| compound | space group | case | method | remark | result | measured |
|---|---|---|---|---|---|---|
| InGaSSe | - | sheet | DFT (r2SCAN) | - | unit-cell parameter a 3.813 angstrom; separation of the outermost nuclei along the surface normal 4.978 angstrom | - |
| (110)-oriented ZrTiPdIn surface | P4mm | t_film = 12.8 Å | DFT (r2SCAN) | - | E_surf 1.41 J/m^2 | - |
| Zr3TiTe8 | R-3m | - | HSE12s | doubtful | N(E) within ~0.4 eV of EF 0.183 states/eV per atom | - |
| AgTeF6 | Fm-3m | - | r2SCAN+SOC | doubtful: it includes the strain energy of another functional's geometry | ΔEf -1.86 eV per atom | - |
| GaS | Pnnm | P substituting for S, 1 in 16 | hybrid DFT (HSE06) | - | theoretical widest gap in the density of states around EF 2.150 eV; theoretical highest occupied to lowest unoccupied eigenvalue gap 0.000 eV | undoped GaS (P63/mmc): band gap 2.53 eV |
| La3InO6 | Cmc2_1 | P incorporated on the O sublattice (P_{O}) (site 4 of 4), 1 of 24 replaced | DFT (PBEsol) | - | total spin magnetic moment of the cell 1 μ_B; maximum site-projected spin moment 0.449 μ_B | - |
| CrTi2MoN4 | P3m1 | - | DFT (PBEsol) | - | lowest zone-center optical phonon frequency (negative if imaginary) 147.4 1/cm | - |
| (010)-oriented YGe2NbO6 surface | Amm2 | t_film = 12.4 Å | HISS | - | electron affinity 2.91 eV | - |
| YbZnSn | P6_3mc | - | PET-OMat-S (machine-learned potential) | doubtful: it relaxed to a cell whose proportions differ from the given one's by over 8% | mean atomic volume 22.1 Å3/atom | volume 23.32 Å³/atom (diffraction) |
| MgZn4S3Te2 | R3m | - | PET-OMAD-S (machine-learned potential) | - | lowest zone-center optical phonon frequency (negative if imaginary) 24.35 1/cm | - |
| (111)-oriented YbIn3 surface | Pm-3m | t_film = 13.2 Å | MVS | - | N(E) within ~0.2 eV of EF 0.548 states/eV per atom | - |
| PbSn2Se2Te | P3m1 | (11-20) surface, 4.3 Å film | rev-vdW-DF2 | doubtful: it includes the strain energy of another functional's geometry | E_surf 0.33 J/m^2 | - |
| Sc5CSe4 | I4/m | - | DFT (r2SCAN) | - | N(E) within ~0.4 eV of EF 0.466 states/eV per atom | - |
| Bi2Si3O9 | P6_3/m | - | GW (G0W0@r2SCAN) | - | theoretical widest gap in the density of states around EF 5.698 eV; theoretical highest occupied to lowest unoccupied eigenvalue gap 5.698 eV | - |
| stannite Cu2ZnSnSe4 | - | O incorporated on the Se sublattice (O_{Se}), 1 of 16 replaced | DFT (r2SCAN) | - | substitution energy -0.41 eV | - |
| Sr2CaSnTe4 | P2/m | Al incorporated on the Sn sublattice (Al_{Sn}), 1 of 4 replaced | r2SCAN+rVV10 | - | total spin magnetic moment of the cell 1 μ_B; maximum site-projected spin moment 0.402 μ_B | - |
| RbAg2PS2Se2 | C2 | Zn incorporated on the Ag sublattice (Zn_{Ag}), 1 of 8 replaced | hybrid DFT (HSE06) | doubtful: it includes the strain energy of another functional's geometry | substitution energy 0.50 eV | - |
| Li2Mg2BiAs | P-4m2 | Cd incorporated on the Mg sublattice (Cd_{Mg}), 1 of 8 replaced | GW (G0W0@r2SCAN) | - | theoretical widest gap in the density of states around EF 1.213 eV; theoretical highest occupied to lowest unoccupied eigenvalue gap 1.213 eV | - |
| CoPt2Ni | Cm | - | DFT (r2SCAN) | - | unit-cell parameter a 5.398 angstrom; cell length b 5.398 angstrom; length of lattice vector c 11.25 angstrom | - |
| KNaGe2As2 | - | (11-20)-oriented slab, around 8 Å in thickness | DFT (PBEsol) | - | ionization potential (IP) 3.18 eV | - |
| L12 Fe3Pt | - | Au incorporated on the Pt sublattice (Au_{Pt}), 1 of 8 replaced | DFT (r2SCAN) | - | substitution energy 0.99 eV | - |
| NbWGeSi3 | P4mm | neutral antisite W on the Nb sublattice (W_{Nb}), 24-atom supercell | r2SCAN+rVV10 | - | N(E) within ~0.4 eV of EF 0.229 states/eV per atom | - |
| LaAgGa2 | Cmcm | - | hybrid DFT (HSE06) | - | theoretical Eg 0.00 eV | - |
| 2H-SnS2 | P-3m1 | - | vdW-DF3-opt1 | - | theoretical widest gap in the density of states around EF 1.277 eV; theoretical highest occupied to lowest unoccupied eigenvalue gap 1.277 eV | band gap 2.3 eV (hexagonal) |